First-principles data

According to r²SCAN, W$_{4}$SiGe$_{5}$ (space group Imm2, No. 44) has a volume per atom of 20.4 Å3/atom. At the GFN1-xTB (tight binding) level, rock-salt aluminium arsenide (space group Fm$\bar{3}$m, No. 225) (remark: without LO-TO splitting) shows a highest optical phonon frequency at Γ of 230 1/cm. Experiment gives AlAs (zinc blende, F-43m) a highest zone-centre phonon of 363 cm⁻¹ (Raman).